First-principles data

- CsCl-type AlFe, under biaxial strain of +1.2% in the (001) plane: DFT-LDA wavenumber of the lowest-lying optical phonon at the Brillouin zone centre (negative if imaginary) 355.1 cm⁻¹
- delafossite InCuO2 in No. 166, under biaxial strain of -0.8% in the (11-20) plane: GGA-PBEsol strain energy 1.687 meV/atom, mean biaxial stress (tension positive) -2.173 GPa
- CdI2, 2D sheet, in-plane εxx = εyy = -1%: PW91 electron effective mass m* 0.49 mₑ
- CuAl2 in No. 164, under biaxial strain of +2% in the (0001) plane: DFT-LDA (remark: doubtful) ⟨vF⟩ 10.03 10⁵ m/s, strain energy 6.598 meV/atom
- WMoS2Se2 in Pm, +4.5% uniaxial strain along [100]: PBE+D3(BJ) length of lattice vector a 5.827 angstrom, b 3.193 angstrom, length of lattice vector c 6.399 angstrom, density ρ 7.324 g/cm^3, nearest-neighbor distance averaged over all atoms 2.449 angstrom, minimum first-shell distance around W 2.410 angstrom
- ZrGeO4 in Pmn21: HSE06@PBE computed band gap 3.8 eV
- In2Sb2PAs3 in Pmm2: SevenNet-l3i5 (machine-learned potential) wavenumber of the lowest-lying optical phonon at the Brillouin zone centre (negative if imaginary) -161.1 cm⁻¹
- WSeTe, sheet: HSE06@PBE computed minimum direct band gap 1.812 eV
- Bi2Te2Se, 2D sheet, in-plane εxx = εyy = +1.5%: PBE+D3 electron effective mass m* 0.09 mₑ
- MoPtSe2Te2 in No. 187: rev-vdW-DF2 average DOS within approximately ±0.2 eV of the Fermi level 0.376 states/eV per atom
- AlGaO3 in No. 161: GGA-PBE computed minimum direct band gap 3.532 eV [expt.: AlGaO3 (alloy, R-3c): band gap = 6.45 eV (film, XPS energy-loss onset)]
- SnMgO2 in No. 74, ordered Imma structure: HSEsol computed band gap 2.5 eV
- La2O2Se in No. 164, uniaxial [0001] strain of +2%, laterally clamped: GGA-PBE computed minimum direct band gap 2.432 eV
- LiGaO2 in P41212, on the lattice of LiAlO2: DFT-LDA harmonic mean of the directional hole effective masses 1.531 mₑ
- Mn3MgLi2O8 in No. 166, +1.2% [0001] uniaxial strain: GGA-PBEsol mean transverse strain ε_trans -0.186 %
- ZrNBr, sheet, on the lattice of ZrNCl: revPBE computed band gap 1.6 eV